Computed values

DFT-LDA predicts that PtOS (space group P4/nmm) has a computed band gap of 0.0 eV.
GGA-PBEsol gives NbMoN2 (space group Imm2) (+3% biaxial strain in the (001) plane) a mean atomic volume of 11 Å^3/atom.
GGA-PBE predicts that rhombohedral COTiZn (space group No. 160) (+1% biaxial strain in the (10-10) plane) has a lattice strain Δd/d0 of the (101̄0) planes of -0.939 %.
Experimentally, IrTe2 (C2) has a volume of 23.77 Å³/atom (100 K, diffraction). r²SCAN+rVV10 predicts that trigonal iridium ditelluride (space group No. 164) has a mean atomic volume of 24 Å^3/atom.
GGA-PBEsol gives AlB3P4 (space group P-43m) (+1.5% uniaxial strain along [111], other dimensions held) a frequency of the lowest Γ-point optical mode (negative values denote imaginary frequencies) of 209.2 cm^-1.
GGA-PBE gives trigonal Al₃AsInN₃ (space group No. 156) (remark: doubtful: the k-mesh, or the interpolation on it, may be too coarse) a density of states within about 0.2 eV of the Fermi energy of 0.134 states/eV per atom.
SevenNet-0 (machine-learned potential) gives trigonal AgCu₃Ta₂ (space group No. 156) an elastic stiffness coefficient c44 of 38.06 GPa and an isotropic Poisson ratio (VRH) of 0.416.
r²SCAN predicts that monoclinic Al₂As₃In₄Sb₃ (space group No. 5) has a mean atomic volume of 30 Å^3/atom.
PET-OMat-S (machine-learned potential) gives tetragonal HfO₆Sr₂Zr (space group No. 123) (at 5 GPa) a mean atomic volume of 14 Å^3/atom.
PET-OMat-S (machine-learned potential) predicts that orthorhombic Mg₂SSe (space group No. 46) has a ΔE vs. P4̄m2 order of 1.253 meV/atom.
GGA-PBE predicts that a nanosheet of antimony trisulfide (remark: without LO-TO splitting) has a highest Γ-point phonon frequency of 281 cm^-1.
DFT-LDA predicts that hexagonal BIn₂N₃ (space group No. 186) has a conduction-band effective mass of 0.09 m_e.